First-principles data

1. InN3Sc2 (space group #47): evGW0@PBEsol computed widest gap near the Fermi level 1.609 eV, computed gap between filled and empty levels 1.609 eV
2. Al2CoRu2 (space group #139): PBEsol volume 13.1 Å³ per atom
3. O3SrV(010) surface (space group #11), 4.0 Å thin film: PBEsol electron affinity 2.15 eV
4. HIOPb (space group #12), 2D sheet, 1-layer: HSE06 computed band gap 3.44 eV
5. Cl5CsPb2 (space group #71), neutral point defect Vac(Cs), supercell of 32 atoms: PBEsol computed widest gap near the Fermi level 3.260 eV, computed gap between filled and empty levels 0.000 eV; vs lab value: undoped Cl5CsPb2 (tetragonal layered, I4/mcm): optical gap 4.27 eV (optical absorption)
6. BaNbAs (space group P4/nmm), neutral O interstitial, 24-atom cell: HSE06 density of states within about 0.4 eV of the Fermi level 0.314 states/eV per atom
7. HfN2SeTi (space group #12): r2SCAN+SOC (remark: doubtful: it includes the strain energy of another functional's geometry) energy of mixing from Ti2N2Se and Hf2N2Se in the P-3m1 structure 18.57 meV/atom
8. Hf2RuSi2(100) surface (space group #127), 15.6 Å thin film: HSE12s work function 4.17 eV
9. B2Mn2Zr (space group #139): HISS magnetic moment 1.38 μB per atom
10. Ta5Nb7 (space group Cmmm), neutral Nb-on-Ta antisite (site 2 of 3), 24-atom cell, Nb-rich: PBEsol formation energy -0.01 eV
11. HgSeSn(11-20) surface (space group #156), 10.3 Å thin film: PBEsol electron affinity 4.06 eV
12. V3Mn (space group Pm-3n), neutral Mn vacancy, 32-atom cell: HSE06 density of states within about 0.4 eV of the Fermi level 0.704 states/eV per atom
13. Au2Ca3Ga7 (space group #12), point defect Y(Ca) (16-fold site), site fraction 1/9: PBEsol substitution energy -0.49 eV
14. S5Sc5Se(100) surface (space group #12), 5.5 Å thin film: HSE06 computed band gap 0.00 eV
15. cubic double perovskite Cl6Cs2InK, point defect Cd(In), site fraction 1/4: HSE12s computed widest gap near the Fermi level 4.895 eV, computed gap between filled and empty levels 0.000 eV, net spin moment of the cell 1 μB, largest spin moment on one atom 0.142 μB
16. MgPtAgGa (space group F-43m), (110) surface, 11.1 Å film: HSE06 density of states within about 0.2 eV of the Fermi level 0.269 states/eV per atom
17. AgCu3(110) surface (space group #123), 7.6 Å thin film: HSE06 (remark: doubtful) work function 4.25 eV
18. Mg2HfO4 (space group C2/m): rev-vdW-DF2 computed smallest direct gap 3.822 eV
19. Br5InNa4(001) surface (space group #87), 12.2 Å thin film: HISS+SOC electron affinity 1.52 eV
20. IS8Se18 (space group #1), dopants on nearby sites: r2SCAN+rVV10 (remark: doubtful: it includes the strain energy of another functional's geometry) interaction energy of the pair (negative for attraction) -1.028 eV
21. Al3In2N8Y3 (space group #10): HSE06 computed band gap 3.02 eV
22. FeNi3P2 (space group #15): HSE06 (remark: doubtful: it includes the strain energy of another functional's geometry) formation energy -0.30 eV per atom
23. BaBiCuTe3(010) surface (space group #11), 4.4 Å thin film: PET-OMat-S+D3(BJ) (machine-learned potential) surface energy 0.46 J/m²
24. HfZn3Zr2 (space group #123): r2SCAN density of states within about 0.4 eV of the Fermi level 0.407 states/eV per atom